Simulation summary

Calculations on MnNi$_2$Al (Fm-3m) (+3% uniaxial strain along [001]) with DFT-PBEsol yield a net moment of 1.02 μB per atom. Calculations on TiVMo$_2$N$_4$ (P-6m2) (+2.25% shear strain between [11-20] and [0001]) with DFT-PBEsol yield a mean distance to the nearest neighbour of 2.093 Å, a shortest distance from Ti to its first shell of neighbours of 2.129 Å and a longest distance from Ti to its first shell of neighbours of 2.177 Å. Calculations on hexagonal diamond tin (P6$_3$/mmc) with DFT-r2SCAN yield a volume of 35.3 Å³ per atom. Experiment gives Sn (I41/amd) a volume of 27.06 Å³/atom (298 K, diffraction). Calculations on Na4SrCS (P-6m2) with DFT-PBE yield a calculated band gap of 0.00 eV. With DFT-PBEsol, we obtain for LaAuTi$_2$O$_6$ (P4/mmm) (remark: doubtful) a hole mass (harmonic mean over directions) of 1.346 m_e. Calculations on ScGaO$_3$ (Cm) (on the lattice of ScAlO3) with DFT-PBEsol yield a static permittivity of 16.7. With PET-OMat-S (machine-learned potential), we obtain for Mn3Co3Al2 (P-4m2) a lowest optical phonon at the zone centre (negative if imaginary) of 130.8 cm⁻¹. With PET-OMAD-S (machine-learned potential), we obtain for AlSb (F-43m) a volume of 29.2 Å³ per atom. As measured, it has a volume of 28.86 Å³/atom (diffraction). Calculations on Pd3Ru (Pm-3m) with SevenNet-l3i5 (machine-learned potential) yield an energy of formation of 0.22 eV per atom. With DFT-r2SCAN, we obtain for YSc$_3$Al$_2$N$_6$ (C2) (+2% biaxial strain in the (001) plane) a hole mass (harmonic mean over directions) of 0.419 m_e, an energy relative to the unstrained cell of 13.26 meV/atom and a mean in-plane stress, positive in tension of 9.306 GPa. Calculations on TaNbO$_5$ (Pm) (+2% uniaxial strain along [100], other dimensions held) with GW (G₀W₀@PBE) yield a calculated band gap of 3.15 eV. With DFT-PBE, we obtain for ScYAl$_2$O$_6$ (R32) (remark: without LO-TO splitting) a top optical phonon of 741 cm⁻¹. With DFT-PBEsol, we obtain for CdZnSe2 (P63mc) (+1.5% biaxial strain in the (0001) plane) a hole mass (harmonic mean over directions) of 0.185 m_e, an energy relative to the unstrained cell of 3.042 meV/atom and a mean in-plane stress, positive in tension of 1.399 GPa. Calculations on wurtzite gallium nitride (P6$_3$mc) (on the lattice of AlN) with B3LYP yield a calculated band gap of 4.30 eV. As measured, unstrained GaN (2H, P63mc) has a band gap of 3.4 eV. With PBE0@PBE, we obtain for Li$_2$CaSiO$_4$ (lithium calcium silicate) (P3$_1$21) a calculated smallest direct gap of 7.685 eV. With GFN1-xTB (tight binding), we obtain for In$_3$P$_2$As (Imm2) a lowest optical phonon at the zone centre (negative if imaginary) of 39.73 cm⁻¹. With r²SCAN+rVV10, we obtain for Mo$_4$S$_5$SeTe$_2$ (P3m1) (at 4 GPa) (remark: doubtful) a density of states within about 0.4 eV of the Fermi level of 0.096 states/eV per atom. Calculations on Ba$_2$AgSb (Fm-3m) (-1% biaxial strain in the (110) plane) with PBE+D3(BJ) yield an energy relative to the unstrained cell of 1.443 meV/atom and a mean in-plane stress, positive in tension of -0.676 GPa. With revPBE, we obtain for β-lithium aluminide (-1.5% biaxial strain in the (001) plane) a lowest optical phonon at the zone centre (negative if imaginary) of 271.0 cm⁻¹. With DFT-PBEsol, we obtain for NaLiS$_2$ (P6$_3$/mmc) (-1.6% uniaxial strain along [1-100]) a mean electron mass of 0.36 electron masses. Calculations on ZrN (zirconium nitride) (P6$_3$/mmc) with r²SCAN+SOC yield a calculated band gap of 0.00 eV. As measured, ZrN (NaCl type, Fm-3m) has a band gap of 0 eV (a metal, no gap). With DFT-PBEsol, we obtain for an atomically thin sheet of Sn$_2$SSe$_3$ a calculated smallest direct gap of 0.912 eV. With DFT (LDA), we obtain for BiSbSTe$_2$ (R3m) a mean electron mass of 0.32 electron masses. Calculations on AlInO$_3$ (R3c) (+1.6% biaxial strain in the (0001) plane) with PET-OMAD-S (machine-learned potential) yield a volume of 10.4 Å³ per atom. With DFT-PBE, we obtain for ZrTiCr$_2$Fe$_2$ (Amm2) (-2% biaxial strain in the (010) plane) a volume of 13.5 Å³ per atom. Calculations on cubic Laves phase ThIr$_2$ with DFT-PBEsol yield a bulk modulus of 225 GPa. Calculations on In$_3$GaS$_4$ (P3m1) with DFT (LDA) (remark: doubtful: it includes the strain energy of another functional's geometry) yield an energy of formation of -0.64 eV per atom. With PBE+D3(BJ), we obtain for Al2AsBr (Cm) a volume of 27.1 Å³ per atom. With PBE+D3(BJ), we obtain for monoclinic VPtSe₄ (C2/m, no. 12) (-2.4% isotropic strain within the (100) plane) a longest distance from V to its first shell of neighbours of 2.498 Å and a strain normal to the (100) plane of 2.937 %. With PBE+D3(BJ), we obtain for CdBe$_3$Te$_4$ (Cm) a mean electron mass of 0.39 electron masses. With DFT-r2SCAN, we obtain for Rh2O3 (R-3c) a volume of 10.6 Å³ per atom. Calculations on TaP (P-6m2) with DFT (LDA) yield an energy of formation of -1.04 eV per atom.